Simulation summary

Within Stillinger-Weber (force field), ordered Zn$_{0.8}$Hg$_{0.2}$S (I$\bar{4}$m2) (remark: without LO-TO splitting) is found to have a highest zone-center phonon of 462 cm-1.

Within MACE-MPA-0 (machine-learned potential), GaInS$_3$ (R3c) (remark: without LO-TO splitting) is found to have a highest zone-center phonon of 327 cm-1.

Ge (germanium) was studied in DFT (LDA) (remark: without LO-TO splitting), where its highest zone-center phonon equals 290 cm-1. Experiment gives it a highest zone-centre phonon of 300.5 cm⁻¹ (diamond cubic, 300 K, micro-Raman spectroscopy).

Within DFT (PBE), MgIn (P4/mmm) (+2% biaxial strain in the (110) plane) (remark: without LO-TO splitting) is found to have a highest zone-center phonon of 178 cm-1.